Calculated properties

When CoFe (wairauite, Pm-3m) is measured, the density is 8.2 g/cm³. When CoFe [R$\bar{3}$m] is calculated with DFT (PBEsol), the a-axis lattice constant is 2.480 angstrom, the length of lattice vector c is 12.10 angstrom, the density is 8.872 g/cc and the mean nearest-neighbour (NN) spacing is 2.473 angstrom.

When Pb5Se3Te2 [C2/m] (-0.5% biaxial strain in the (001) plane) is calculated with DFT (PBEsol), the a-axis lattice constant is 14.56 angstrom, the lattice constant b is 4.391 angstrom, the length of lattice vector c is 10.83 angstrom, the density is 8.421 g/cc, the mean nearest-neighbour (NN) spacing is 3.076 angstrom and the minimum first-shell coordination distance d$_{min}$ of Se is 3.036 angstrom.

Experiment gives unstrained YScO3 (perovskite, Pnma) a density of 4.931 g/cm³ (from unit-cell volume). We ran DFT (PBE) on yttrium orthoscandate (YScO$_3$) [P6$_3$/mmc] (+3% biaxial strain parallel to (0001)) and found that its a-axis lattice constant is 3.689 angstrom, its length of lattice vector c is 12.03 angstrom, its density is 4.259 g/cc, its mean nearest-neighbour (NN) spacing is 2.122 angstrom, its minimum first-shell coordination distance d$_{min}$ of Y is 2.336 angstrom and its maximum first-shell bond length around yttrium is 2.336 angstrom.

We ran PBE+U on K$_5$Mn$_2$FeO$_6$ [I$\bar{4}$2d] and found that its a-axis lattice constant is 8.691 angstrom and its length of lattice vector c is 14.21 angstrom.

We ran DFT (PBEsol) on GeSi3O8 [Immm] (-1.5% biaxial strain in the (001) plane) and found that its a-axis lattice constant is 5.390 angstrom, its lattice constant b is 5.900 angstrom, its length of lattice vector c is 6.066 angstrom, its density is 4.904 g/cc, its mean nearest-neighbour (NN) spacing is 1.763 angstrom and its minimum first-shell coordination distance d$_{min}$ of Ge is 1.834 angstrom.

When CdSnSb$_2$ [R3m] (-4.5% biaxial strain parallel to (0001)) is calculated with DFT (PBEsol), the a-axis lattice constant is 4.414 angstrom, the length of lattice vector c is 23.22 angstrom, the density is 6.033 g/cc, the mean nearest-neighbour (NN) spacing is 2.746 angstrom, the minimum first-shell coordination distance d$_{min}$ of Sb is 2.688 angstrom and the maximum first-shell bond length around antimony is 2.851 angstrom.

As measured, ScN (Fm-3m) has a = 4.501 Å (rock-salt, relaxed) and a density of 4.21 g/cm³ (cubic, theoretical density). We ran DFT (PBEsol) on rock salt scandium(III) nitride and found that its a-axis lattice constant is 4.465 angstrom, its density is 4.401 g/cc, its mean nearest-neighbour (NN) spacing is 2.232 angstrom, its minimum first-shell coordination distance d$_{min}$ of N is 2.232 angstrom and its maximum first-shell bond length around nitrogen is 2.232 angstrom.

We ran DFT (PBE) on Hf$_2$Ta$_3$C$_5$ [C2/m] (under uniaxial strain of -1% in the [010] direction) and found that its a-axis lattice constant is 10.16 angstrom, its lattice constant b is 4.505 angstrom, its length of lattice vector c is 7.179 angstrom, its density is 13.71 g/cc, its mean nearest-neighbour (NN) spacing is 2.247 angstrom and its minimum first-shell coordination distance d$_{min}$ of Hf is 2.253 angstrom.

We ran r2SCAN meta-GGA on HfSnO$_4$ [Pmn2$_1$] (pressure: 20 GPa) and found that its a-axis lattice constant is 3.148 angstrom, its lattice constant b is 9.401 angstrom, its length of lattice vector c is 4.574 angstrom, its density is 8.863 g/cc, its mean nearest-neighbour (NN) spacing is 2.008 angstrom and its average of the 6 shortest interatomic distances from the Sn site is 2.021 angstrom.

We ran r2SCAN meta-GGA on Ba2PbSnO6 [P4/mmm] (+1% biaxial strain in the (001) plane) and found that its a-axis lattice constant is 4.257 angstrom, its length of lattice vector c is 8.398 angstrom, its density is 7.600 g/cc, its mean nearest-neighbour (NN) spacing is 2.264 angstrom, its minimum first-shell coordination distance d$_{min}$ of Pb is 2.129 angstrom and its maximum first-shell bond length around lead is 2.172 angstrom.

We ran DFT (PBE) on CaGa$_4$O$_7$ [C2/c] (under uniaxial strain of -1% in the [001] direction) and found that its a-axis lattice constant is 13.31 angstrom, its lattice constant b is 9.260 angstrom, its length of lattice vector c is 5.631 angstrom, its density is 4.255 g/cc, its mean nearest-neighbour (NN) spacing is 1.890 angstrom and its minimum first-shell coordination distance d$_{min}$ of Ga is 1.826 angstrom.

When W10GeSi5 [Fmm2] (+3.6% uniaxial strain along [010]) is calculated with DFT (PBEsol), the a-axis lattice constant is 4.893 angstrom, the lattice constant b is 14.09 angstrom, the length of lattice vector c is 13.51 angstrom, the density is 14.63 g/cc, the mean nearest-neighbour (NN) spacing is 2.522 angstrom and the minimum first-shell coordination distance d$_{min}$ of Si is 2.447 angstrom.

We ran DFT (PBEsol) on CoAl$_3$ [Pm$\bar{3}$m] and found that its a-axis lattice constant is 3.763 angstrom, its density is 4.360 g/cc, its mean nearest-neighbour (NN) spacing is 2.661 angstrom, its minimum first-shell coordination distance d$_{min}$ of Co is 2.661 angstrom and its maximum first-shell bond length around cobalt is 2.661 angstrom.

Measurements on Na6ZnSn2 (C2/m) find a = 10.077, b = 5.473, c = 9.316 Å (single crystal, 293 K, single-crystal X-ray diffraction, on the paper's own axes). When Na$_6$ZnSn$_2$ [C2/m] (+3.6% biaxial strain parallel to (010)) is calculated with DFT (PBEsol), the a-axis lattice constant is 10.35 angstrom, the lattice constant b is 5.364 angstrom, the length of lattice vector c is 9.571 angstrom, the density is 2.784 g/cc, the mean nearest-neighbour (NN) spacing is 3.018 angstrom and the minimum first-shell coordination distance d$_{min}$ of Zn is 2.595 angstrom.

We ran r2SCAN meta-GGA on TaNbAs$_2$ [Imm2] (-0.5% biaxial strain parallel to (001)) and found that its a-axis lattice constant is 3.425 angstrom, its lattice constant b is 3.439 angstrom, its length of lattice vector c is 11.82 angstrom, its density is 10.11 g/cc, its mean nearest-neighbour (NN) spacing is 2.615 angstrom and its minimum first-shell coordination distance d$_{min}$ of Nb is 2.617 angstrom.

Experiment gives PdFe (L1_0, P4/mmm) a = 2.73, c = 3.73 Å (small primitive tetragonal cell). When L10 PdFe [P4/mmm] (antiferromagnetic order between adjacent (001) planes) is calculated with DFT (PBEsol), the a-axis lattice constant is 2.694 angstrom, the length of lattice vector c is 3.631 angstrom, the density is 10.22 g/cc and the mean nearest-neighbour (NN) spacing is 2.632 angstrom.